Calculated properties

With DFT (PBEsol), we obtain for LiCuGa2Te4 (lithium copper gallium telluride) [I-42m] a calculated lowest direct bandgap of 0.237 eV.
Calculations on MgLi2SiTe4 [I-42m] with HSE06 hybrid DFT yield a calculated lowest direct bandgap of 2.327 eV.
With MACE-MPA-0 (machine-learned potential), we obtain for PdAuAgIn intermetallic [F-43m] a volume of 18 Å3/atom.
With DFT (PBEsol), we obtain for CaCuBi intermetallic [Pnma] a D_calc of 7.513 g/cc, a mean nearest-neighbour (NN) spacing of 2.837 Å, a lattice parameter a of 7.597 Å, a cell parameter along the b axis of 4.621 Å, a c-axis length of 7.872 Å and a minimum distance from Bi to any other atom of 2.701 Å.
With BEEF-vdW, we obtain for Ni3Al intermetallic [Cmmm] a formation energy per atom of -0.4 eV/atom. Experiment gives Ni3Al (L1_2, Pm-3m) a formation enthalpy of -36.6 kcal/mol.
Calculations on ordered Cd0.25Hg0.25Zn0.5Se0.125S0.875 [Pm] with r2SCAN meta-GGA yield a direction-averaged hole mass mh (harmonic mean) of 0.354 m₀.
Calculations on CoNi3Sn2 intermetallic [P-3m1] with DFT (PBEsol) yield a mean density of states in a window of roughly ±0.2 eV centred on EF of 0.683 states/eV per atom.
Calculations on ordered Cs0.5K1.5S [I-42d] with PBE0 yield a calculated bandgap of 3.7 eV.
With r²SCAN+D3(BJ), we obtain for Ag2CeN2 (silver cerium nitride) [P-3m1] ((0001) in-plane biaxial strain of +2.4%) a calculated lowest direct bandgap of 0.542 eV.
With HSE06 hybrid DFT, we obtain for Mo2Cr3C2 (molybdenum chromium carbide) [C2/m] (+1.2% [100] uniaxial strain) (remark: doubtful: the average over energy may be far from the value at the Fermi level itself, and can even change the other way) a mean density of states in a window of roughly ±0.2 eV centred on EF of 0.422 states/eV per atom.
Calculations on HfS3 (hafnium sulfide) [P21/m] (-0.5% [010] uniaxial strain) with SCAN0 yield a calculated lowest direct bandgap of 2.867 eV. Experimentally, HfS3 (monoclinic ZrSe3-type, P21/m) has a smallest direct gap of 2.3 eV (nanostructure, UV-vis-NIR absorption).
Calculations on C30H36Br2N2O4 [P-1] with PET-OMAD-S+D3(BJ) (machine-learned potential) yield a minimum optical phonon frequency ω_min at the Γ point (imaginary modes negative) of 31.36 cm^-1.
Calculations on ordered Cd0.75Hg0.25S0.5Te0.5 [Pmm2] with PET-MAD-S 1.6 (machine-learned potential) yield a GH of 14.31 GPa, an aggregate Young's modulus Y (VRH) of 38.95 GPa, a νH of 0.361, a polycrystalline longitudinal sound velocity of 3.337 km/s, a speed of sound (shear waves, polycrystal) of 1.556 km/s and a ΘD (elastic) of 167.7 K.
With LAK, we obtain for Nb3Si2 [P4/mbm] (-1.6% biaxial strain in the (100) plane) a calculated bandgap of 0.0 eV.
Calculations on SrFeN2 (strontium iron nitride) [Cmce] ((100) in-plane biaxial strain of +2.25%) with DFT (PBEsol) yield a mean density of states in a window of roughly ±0.4 eV centred on EF of 0.620 states/eV per atom, an E_strain of 8.316 meV atom⁻¹ and a half-trace of the in-plane stress tensor (compression negative) of 4.361 GPa.
Calculations on Ag3PSe4 [Pmn21] ((100) in-plane biaxial strain of +1.6%) with DFT (PBEsol) yield a me* of 0.13 m₀.
Calculations on 1T-TaS2 with DFT-LDA yield a mean density of states in a window of roughly ±0.2 eV centred on EF of 0.450 states/eV per atom and a Fermi velocity averaged over the Fermi surface of 5.785 10⁵ m/s.
With PET-OMat-S (machine-learned potential), we obtain for Zr3Cr2Cu [Cmmm] (remark: without LO-TO splitting) a highest-frequency Γ mode without LO–TO splitting of 195 cm^-1.
Calculations on AuScO2 (gold scandium oxide) [R-3m] with PBEsol+U yield a direction-averaged hole mass mh (harmonic mean) of 0.351 m₀.
With r2SCAN meta-GGA, we obtain for MgScAg2 intermetallic [P4/mmm] an incompressibility of 76 GPa.
Calculations on HfMoSn2S8 (hafnium molybdenum tin sulfide) [C2/m] ((001) in-plane biaxial strain of +1.6%) with DFT (PBEsol) yield a mean density of states in a window of roughly ±0.4 eV centred on EF of 0.462 states/eV per atom, an E_strain of 2.817 meV atom⁻¹ and a half-trace of the in-plane stress tensor (compression negative) of 1.301 GPa.
Calculations on Ca2CoZn2 [Immm] (on the lattice of Ca2PdZn2) with DFT (PBEsol) yield a mean nearest-neighbour (NN) spacing of 2.707 Å and an avg. NN distance at the Co site (4 neighbors) of 2.582 Å.
Calculations on InGaSb2 [P-4m2] with r2SCAN meta-GGA yield a ΘD (elastic) of 192.9 K.
Calculations on TaAs [P63/mmc] with SCAN yield a mean density of states in a window of roughly ±0.2 eV centred on EF of 0.483 states/eV per atom and a Fermi velocity averaged over the Fermi surface of 5.190 10⁵ m/s.
With DFT (PBE), we obtain for DyCo4Pb4Sn2 intermetallic [I-42m] a lattice parameter a of 6.777 Å and a c-axis length of 9.851 Å.
With r²SCAN+D3(BJ), we obtain for C28H14O6 [P21/c] (at 4 GPa) a direction-averaged hole mass mh (harmonic mean) of 1.797 m₀.
Calculations on RbMgCuTe2 [I-4m2] (+1% uniaxial strain along [110]) with HSE06 hybrid DFT yield a calculated lowest direct bandgap of 2.598 eV, an E_strain of 0.178 meV atom⁻¹ and a stress along the uniaxial loading direction (positive for tension) of 0.266 GPa.
With PET-OMat-S (machine-learned potential), we obtain for CeFe3B2 (cerium iron boride) [P6/mmm] a formation energy per atom of -0.4 eV/atom.
With r2SCAN meta-GGA, we obtain for Cu2NiSn intermetallic [R3m] a formation energy per atom of 0.0 eV/atom. When Cu2NiSn (alloy, Fm-3m) is measured, the formation enthalpy is -56.39 kJ/mol (298 K, tin solution drop calorimetry).
With SCAN+rVV10, we obtain for Ti4MnCu intermetallic [P4/mmm] (remark: doubtful: it includes the strain energy of another functional's geometry) a formation energy per atom of -0.1 eV/atom.
With PET-MAD-S 1.6 (machine-learned potential), we obtain for Pt3Al [Pm-3m] (-1% biaxial strain in the (111) plane) a volume of 15 Å3/atom.
With vdW-DF2, we obtain for NaTi2O4 (sodium titanium oxide) [Fd-3m] a formation energy per atom of -3.1 eV/atom.